When HfSiC₂ (No. 160) (+1% uniaxial strain along [0001]) is calculated with HSE06@PBE, the calculated energy band gap is 2.1 eV.
We ran r²SCAN on NiTi₂ (No. 164) and found that its density of states within about 0.2 eV of the Fermi energy is 1.006 states/eV per atom and its average band velocity magnitude at EF is 3.114 10⁵ m/s.
We ran PET-OMAD-S (machine-learned potential) on Mo2AsSb (P-6m2) and found that its G_Hill is 85.62 GPa, its VRH-averaged elastic modulus E is 219.3 GPa, its elastic tensor component C11 is 222.6 GPa, its elastic tensor component C12 is 94.46 GPa, its elastic tensor component C13 is 153.0 GPa and its elastic tensor component C33 is 327.6 GPa.
We ran r²SCAN on TiTaMoAl5 (P4/mmm) and found that its mass density is 6.072 g cm⁻³, its average nearest-neighbour interatomic distance is 2.764 angstrom, its cell length a is 3.909 angstrom, its c is 8.227 angstrom and its mean bond length between the Mo site and its 12 nearest neighbours is 2.812 angstrom.
We ran GGA-PBEsol on AlH3 (R-3c) and found that its bulk modulus K is 37 GPa. As measured, it has a bulk modulus of 40 GPa (synchrotron powder XRD under pressure).
When HgZnAs (F-43m) is calculated with AM05, the density of states within about 0.2 eV of the Fermi energy is 0.575 states/eV per atom and the average band velocity magnitude at EF is 7.257 10⁵ m/s.
We ran PET-OMat-S (machine-learned potential) on gahnite (ZnAl₂O₄) (+1.6% uniaxial strain along [001]) and found that its orientation-averaged phonon thermal conductivity at 300 K is 20.99 W/mK, its lattice thermal conductivity perpendicular to the c axis at 300 K is 21.28 W/mK, its κL along the c axis at 300 K is 20.41 W/mK and its mean phonon thermal conductivity κph at 300 K, excluding phonon-isotope scattering is 21.54 W/mK. In the lab, unstrained ZnAl2O4 (Fd-3m) shows a thermal conductivity of 27.3 W/(m K) (ceramic, 97.0% dense, xenon flash).
We ran r²SCAN on vacancy-ordered double perovskite Cs₂PtCl₆ (No. 225) and found that its bulk modulus K is 13 GPa.
When zinc blende BP (No. 216) (+3.38% shear strain between [110] and [001]) is calculated with revPBE, the CBM effective mass is 0.33 m_0. When unstrained BP (zincblende, F-43m) is measured, the electron mass is 0.67 m_e (300 K).
When rutile-type SiO₂ is calculated with GGA-PBEsol, the bulk modulus K is 294 GPa. Experimentally, it has a bulk modulus of 305 GPa (stishovite).
We ran GGA-PBEsol on SiGe (P-6m2) (+2.4% biaxial strain in the (0001) plane) and found that its volume per atom is 22 A^3/atom.
We ran PBE0@PBE on alpha-GeTe (No. 160) (-2% biaxial strain in the (0001) plane) and found that its calculated energy band gap is 1.1 eV. As measured, unstrained GeTe (distorted rock salt, R3m) has a band gap of 0.6 eV.
We ran GGA-PBEsol on Ga2YN3 (P3m1) and found that its lowest zone-center optical phonon frequency (negative if imaginary) is 62.08 cm-1, its average high-frequency dielectric constant is 7.232 and its zero-frequency electronic refractive index (directional average) is 2.689.
We ran GGA-PBEsol on Na (No. 229) and found that its bulk modulus K is 8 GPa. Experiment gives Na (Im-3m) a bulk modulus of 6.3 GPa (293 K).
We ran LDA on rutile-type RuO₂ (+0.5% uniaxial strain along [001]) and found that its volume per atom is 10 A^3/atom. Experimentally, unstrained RuO2 (P42/mnm) has a volume of 10.45 Å³/atom (diffraction).
When TlBiS₂ (No. 166) is calculated with GGA-PBEsol, the cell length a is 4.085 angstrom, the c is 21.69 angstrom, the mass density is 7.588 g cm⁻³ and the average nearest-neighbour interatomic distance is 2.904 angstrom. As measured, it has a = 4.104, c = 21.872 Å (295 K, diffraction).
We ran PBE+D3(BJ) on gray antimony (Sb) (+1% uniaxial strain along [1-100]) (remark: doubtful) and found that its density of states within about 0.2 eV of the Fermi energy is 0.090 states/eV per atom.
We ran PET-OMAD-S (machine-learned potential) on rock salt YS (No. 225) (remark: without LO-TO splitting) and found that its highest phonon wavenumber at q = 0 (without LO–TO splitting) is 295 cm-1.
We ran EAM (force field) on Zr₂Ag (No. 139) (+1.5% biaxial strain in the (001) plane, other dimensions held) (remark: doubtful: it relaxed to a cell whose proportions differ from the given one's by over 8%; without LO-TO splitting) and found that its highest phonon wavenumber at q = 0 (without LO–TO splitting) is 168 cm-1.
We ran GGA-PBEsol on Ta₂WRu (No. 123) and found that its bulk modulus K is 271 GPa.
When Lu₃InC (No. 221) is calculated with optB88-vdW, the density of states within about 0.2 eV of the Fermi energy is 0.131 states/eV per atom.
We ran GGA-PBEsol on ordered In₀.₅Ga₀.₅N (No. 115) (-2.4% uniaxial strain along [001]) and found that its G_Hill is 72.51 GPa, its VRH-averaged elastic modulus E is 189.4 GPa, its elastic tensor component C11 is 283.3 GPa, its elastic tensor component C12 is 69.81 GPa and its elastic tensor component C13 is 138.4 GPa.
When rhombohedral KNbO₃ (No. 160) (-2.25% biaxial strain in the (0001) plane, other dimensions held) is calculated with GGA-PBEsol (remark: doubtful), the hole effective mass (harmonic mean over directions) is 1.408 m_0.
We ran GW (G0W0@PBE) on ScYAlN₃ (No. 156) and found that its calculated lowest direct bandgap is 2.309 eV.
We ran GGA-PBE on LiAsF₆ (No. 148) and found that its calculated lowest direct bandgap is 5.108 eV.
When antifluorite K₂Te (+2% biaxial strain in the (001) plane, other dimensions held) is calculated with GGA-PBEsol (remark: doubtful), the hole effective mass (harmonic mean over directions) is 2.394 m_0.
When Ta₂VB₆ (No. 166) is calculated with PET-OMAD-S (machine-learned potential), the G_Hill is 208.9 GPa, the VRH-averaged elastic modulus E is 491.3 GPa, the highest zone-center phonon frequency of the computed cell is 871.6 cm-1, the alloy formation enthalpy from the P6/mmm parent compounds TaB₂ and VB₂ is 15.11 meV atom⁻¹, the νH is 0.176 and the polycrystalline P-wave velocity is 7.215 km/s.
We ran GW (G0W0@PBE) on hexagonal Li₃P (+2% biaxial strain in the (11-20) plane, other dimensions held) and found that its calculated lowest direct bandgap is 2.894 eV.
We ran GGA-PBEsol on hexagonal diamond Si (No. 194) and found that its bulk modulus K is 94 GPa. Experimentally, Si (Fd-3m) has a bulk modulus of 98 GPa (isothermal).
When 3C-SiC (+1.5% biaxial strain in the (110) plane) is calculated with EDIP (force field), the strain energy is 7.096 meV atom⁻¹ and the mean in-plane normal stress in the tension-positive convention is 7.194 GPa.
When B2 CuSc is calculated with GGA-PBEsol, the mass density is 5.485 g cm⁻³, the average nearest-neighbour interatomic distance is 2.774 angstrom, the cell length a is 3.203 angstrom and the mean bond length between the Sc site and its 8 nearest neighbours is 2.774 angstrom. As measured, CuSc (Pm-3m) has a = 3.256 Å (diffraction).
When rock-salt CaS (Fm-3m) (at 1 GPa) is calculated with GGA-PBEsol, the CBM effective mass is 0.39 m_0.